Simulation summary

[DFT (r2SCAN)] Ag₃Cu₃Cd₃Sb₄S₁₂ (space group R3): crystal density = 4.89 g cm⁻³, decomposition energy (negative if stable) = 30 meV per atom, cohesion energy = 3.14 eV per atom
[hybrid DFT (HSE06)] PbO2 (space group Pnma): ΔEf = -0.7 eV per atom [experiment: PbO2 (plattnerite, P42/mnm): formation enthalpy -277.4 kJ/mol, or -0.9584 eV/atom (298.15 K)]
[r²SCAN+rVV10] Mg2ZnSb6 (space group I4122): shear modulus of elasticity = 15 GPa, elastic modulus = 40 GPa
[hybrid DFT (HSE06)] zinc monoarsenide (space group Pbca): cell volume per atom = 20 Å³/atom [experiment: volume 19.46 Å³/atom (100 K, diffraction)]
[DFT (PBEsol)] ScAl₂C₂ (space group P-3m1): incompressibility = 167 GPa
[a fit to the RPA's screening (on r²SCAN's bands)] ZnSiSb₂ (space group I-42d): inverse range of the dielectric screening = 1.17 Å⁻¹
[rev-vdW-DF2] Na₂N (space group Fmm2): cell volume per atom = 24 Å³/atom
[Meep, on r²SCAN] rock salt lanthanum monoxide (space group Fm-3m): wire-grid extinction ratio (ER) at λ = 248 nm = 2.4 dB, TM transmittance of the wire-grid polarizer at 248 nm = 76 %